{"compound": "cubic BaNbO3", "method": "r²SCAN", "average volume per atom [Å^3/atom]": 13.8, "experiment": "volume = 13.18 Å³/atom (diffraction)"}
{"compound": "W3N8", "space_group": "No. 65", "method": "SevenNet-0 (machine-learned potential)", "remark": "doubtful: it relaxed to a cell whose proportions differ from the given one's by over 8%", "average volume per atom [Å^3/atom]": 13.0}
{"compound": "Sn2HfGeAs4", "space_group": "Cm", "method": "DFT-LDA", "average volume per atom [Å^3/atom]": 27.3}
{"compound": "SnGe3Si2N8", "space_group": "No. 6", "system": "+0.8% uniaxial strain along [010]", "method": "SevenNet-0 (machine-learned potential)", "average volume per atom [Å^3/atom]": 12.7}
{"compound": "simple cubic tin", "system": "started as R-3m", "method": "r²SCAN", "average volume per atom [Å^3/atom]": 28.6, "experiment": "Sn (I41/amd): volume = 27.05 Å³/atom (diffraction)"}
{"compound": "InS (indium monosulfide)", "space_group": "No. 225", "method": "r2SCAN+D3(BJ)", "average volume per atom [Å^3/atom]": 22.0, "experiment": "InS (Pnnm): volume = 23.29 Å³/atom (diffraction)"}
{"compound": "AlB3N2As2", "space_group": "No. 156", "method": "r2SCAN+rVV10", "average volume per atom [Å^3/atom]": 12.6}
{"compound": "Si8C5Ge3", "space_group": "No. 6", "system": "at 10 GPa", "method": "DFT-LDA", "average volume per atom [Å^3/atom]": 12.2}
{"compound": "LuCoGa5", "space_group": "No. 123", "method": "GGA-PBE", "average volume per atom [Å^3/atom]": 17.0}
{"compound": "Hf3GeO8", "space_group": "No. 123", "method": "GGA-PBE", "average volume per atom [Å^3/atom]": 10.7}
{"compound": "rutile tin dioxide", "space_group": "No. 136", "system": "-1.2% biaxial strain in the (110) plane", "method": "rigid-ion Morse (force field)", "average volume per atom [Å^3/atom]": 11.7, "experiment": "unstrained SnO2 (P42/mnm): volume = 11.91 Å³/atom (diffraction)"}
{"compound": "HfZrN2", "space_group": "P-6m2", "system": "-3% biaxial strain in the (0001) plane", "method": "PET-OMAD-S (machine-learned potential)", "average volume per atom [Å^3/atom]": 11.1}
{"compound": "Sr2ZrTiO6", "space_group": "Amm2", "method": "PET-OMat-S (machine-learned potential)", "average volume per atom [Å^3/atom]": 13.7}
{"compound": "LiMg2", "space_group": "No. 164", "system": "+0.75% uniaxial strain along [11-20]", "method": "GGA-PBEsol", "average volume per atom [Å^3/atom]": 21.7}
{"compound": "WS2", "space_group": "R3m", "system": "at 3 GPa", "method": "GFN1-xTB (tight binding)", "average volume per atom [Å^3/atom]": 16.2, "experiment": "WS2 (R3m) at ambient pressure: volume = 17.74 Å³/atom (diffraction)"}
{"compound": "C40 chromium disilicide", "system": "-2.25% biaxial strain in the (0001) plane", "method": "GGA-PBEsol", "average volume per atom [Å^3/atom]": 11.2, "experiment": "unstrained CrSi2 (P6422): volume = 12.02 Å³/atom (diffraction)"}
{"compound": "SnPtS4", "space_group": "P2/m", "system": "-1% biaxial strain in the (100) plane", "method": "PET-OMat-S+D3(BJ) (machine-learned potential)", "average volume per atom [Å^3/atom]": 19.7}
{"compound": "wurtzite InAs", "space_group": "P63mc", "method": "GFN1-xTB (tight binding)", "average volume per atom [Å^3/atom]": 28.1, "experiment": "InAs (F-43m): volume = 27.79 Å³/atom (diffraction)"}
{"compound": "Ca2WTeO8", "space_group": "I-4", "system": "-3% biaxial strain in the (100) plane", "method": "r²SCAN", "average volume per atom [Å^3/atom]": 12.7}
{"compound": "zinc-blende ZnS", "space_group": "F-43m", "system": "+1.2% biaxial strain in the (001) plane", "method": "Stillinger-Weber (force field)", "average volume per atom [Å^3/atom]": 19.9, "experiment": "unstrained ZnS (F-43m): volume = 19.78 Å³/atom (diffraction)"}
{"compound": "WMo3O12", "space_group": "No. 6", "method": "rVV10", "average volume per atom [Å^3/atom]": 12.9}
{"compound": "HfNbGe2Si2", "space_group": "No. 5", "system": "-1% uniaxial strain along [010]", "method": "PET-OMat-S (machine-learned potential)", "average volume per atom [Å^3/atom]": 16.2}
{"compound": "Cd4TeSSe2", "space_group": "No. 156", "system": "-3% biaxial strain in the (0001) plane", "method": "Stillinger-Weber (force field)", "average volume per atom [Å^3/atom]": 27.2}
{"compound": "MnIn2O4", "space_group": "Fd-3m", "method": "r²SCAN", "average volume per atom [Å^3/atom]": 13.2}